Simulation summary

As measured, Er2Sn2O7 (Fd-3m) has a bulk modulus of 193.5 GPa (powder, ultrasonic resonance). At the r2SCAN level, Er2Sn2O7 (space group Fd-3m, No. 227) (remark: 4f levels left out) shows a dE_g/dP of 34.9 meV/GPa, a calculated dE_g/d ln V of -6.72 eV, a calculated dE_g^dir/d ln V of -6.72 eV and an inverse volume compressibility of 193 GPa.
According to r2SCAN+U, quadruple perovskite CaCu3Fe4O12 (space group Im-3, No. 204) has an average partial charge on calcium by Bader partitioning of 1.62 e, an average partial charge on copper by Bader partitioning of 1.29 e, an average partial charge on iron by Bader partitioning of 1.95 e and an average partial charge on oxygen by Bader partitioning of -1.11 e.
At the r2SCAN level, PdAg2Au8 (space group C2/m, No. 12) shows an elastic modulus c46 of -1.1 GPa.
According to r2SCAN+rVV10, C16H24Br2N4O2S2 (space group P-1) has an average volume of carbon atoms by Bader partitioning of 9.8 Å3, an average volume of hydrogen atoms by Bader partitioning of 5.0 Å3, an average volume of oxygen atoms by Bader partitioning of 19.2 Å3, an average volume of nitrogen atoms by Bader partitioning of 13.4 Å3, an average volume of sulfur atoms by Bader partitioning of 23.6 Å3 and an average volume of bromine atoms by Bader partitioning of 41.2 Å3.